Simulation summary

SevenNet-0 (machine-learned potential) predicts that Ru2RhPt (P3m1) (-3.6% uniaxial strain along [1-100], other dimensions held) has an energy relative to the unstrained structure of 21.52 meV per atom and a σ_uniaxial (tensile > 0) of -13.65 GPa.

PBE+U predicts that rhombohedral silver cobalt oxide (AgCoO2) (R-3m) (+1.5% uniaxial strain along [0001]) has a V/N of 11.3 Å^3/atom.

DFT-PBE predicts that a freestanding sheet of indium monoselenide (InSe) (+1% biaxial strain in its plane) has a theoretical smallest direct gap of 1.357 eV.

Experimentally, unstrained Au2Pb (Fd-3m) has a volume of 20.75 Å³/atom (diffraction). DFT (LDA) gives C15 Au2Pb (+3.6% biaxial strain in the (110) plane) a V/N of 21.3 Å^3/atom.

In the lab, PbO2 (P42/mnm) shows a density of 9.375 g/cm³ (β, single crystal) and a = 4.93, c = 3.37 Å (rutile). DFT-PBE gives β-lead(IV) oxide a density ρ of 8.923 g/cm³, a mean nearest-neighbour (NN) spacing of 2.208 angstrom, an a of 5.082 angstrom, a unit cell dimension c of 3.447 angstrom and a ⟨dNN⟩ (Pb site, 6-fold coordination) of 2.210 angstrom.

DFT-PBEsol gives Sn4S5Se3 (Cm) a min. S–1NN distance of 2.575 angstrom and a d_max from S to its first coordination shell of 2.589 angstrom.

DFT-PBE predicts that rhombohedral ordered Ge0.8Sn0.2Se (R-3m) has a V/N of 23.7 Å^3/atom.

In experiments on PbS (Fm-3m), the bulk modulus is 52.9 GPa. MS2 predicts that galena (PbS) (Fm-3m) has a compression modulus of 59 GPa.

WC predicts that tetragonal NdRh2As2 (P4/nmm) has a maximum spin magnetic moment on a single atom of 3.229 μ_B.

DFT-PBEsol predicts that tetragonal Hf2Ta3Nb2C7 (I4mm) (+2% biaxial strain in the (001) plane, other dimensions held) has a D(E) averaged from about 0.4 eV below to about 0.4 eV above EF of 0.314 states/eV per atom, an energy relative to the unstrained structure of 21.24 meV per atom and a mean in-plane normal stress in the tension-positive convention of 14.34 GPa.

PET-OMat-S (machine-learned potential) gives cubic nickel cobalt sulfide (NiCo2S4) (Fd-3m) (-1.2% biaxial strain in the (110) plane) an energy relative to the unstrained structure of 2.737 meV per atom and a mean in-plane normal stress in the tension-positive convention of -2.582 GPa.

r2SCAN+D3(BJ) predicts that hexagonal ordered InTe0.5Se0.5 (P63mc) has a V/N of 32.8 Å^3/atom.

DFT-PBEsol predicts that monoclinic Hf2Ti3Mo3N8 (Pm) (at 10 GPa) has a D(E) averaged from about 0.4 eV below to about 0.4 eV above EF of 0.367 states/eV per atom.

DFT (LDA) gives CdZnSSe (P3m1) (-1.5% biaxial strain in the (0001) plane) (remark: without LO-TO splitting) a maximum zone-center phonon frequency (no LO-TO splitting) of 295 cm^-1.

PBEsol+D3(BJ)+SOC predicts that TiHfO4 (F-43m) has a V/N of 26.7 Å^3/atom.

DFT-PBE predicts that monoclinic Mn2YNbO6 (Cc) has a V/N of 13.8 Å^3/atom.

DFT-PBE gives tetragonal CoCu2Al3 (P4/mmm) a net magnetic moment μ of 0.08 μB/atom.

DFT-PBE predicts that trigonal ordered Li2FeSi0.5Ge0.5 (P-3m1) has a maximum spin magnetic moment on a single atom of 2.270 μ_B.

SevenNet-l3i5 (machine-learned potential) gives tetragonal ordered CaCd0.5Zn0.5S2 (P4/mmm) a C44 of 26.50 GPa, a ν_VRH of 0.279, a longitudinal wave velocity of the polycrystalline aggregate of 5.304 km/s, a speed of sound (shear waves, polycrystal) of 2.938 km/s and an elastic Debye temperature θD of 351.2 K.

As measured, BaTaS3 (P63/mmc) has a volume of 23.31 Å³/atom (diffraction). revPBE predicts that hexagonal BaTaS3 (P63/mmc) has a V/N of 24.6 Å^3/atom.

optB88-vdW predicts that monoclinic TaPtSe4 (C2/c) (+1.5% uniaxial strain along [010]) has a D(E) averaged from about 0.4 eV below to about 0.4 eV above EF of 0.501 states/eV per atom.

DFT-PBEsol gives a freestanding sheet of lead monoxide (PbO) (+1% biaxial strain in its plane) a mean nearest-neighbour (NN) spacing of 2.227 angstrom, a thickness between the outermost atoms of 2.691 angstrom, a min. Pb–1NN distance of 2.227 angstrom and a d_max from Pb to its first coordination shell of 2.481 angstrom.

DFT-PBE predicts that monoclinic HfZr2N3 (C2/c) has a theoretical band-gap energy of 0.00 eV.

PBE+D3(BJ) predicts that alpha-stannous oxide (+1% biaxial strain in the (001) plane) has an energy relative to the unstrained structure of 1.755 meV per atom and a mean in-plane normal stress in the tension-positive convention of 1.596 GPa.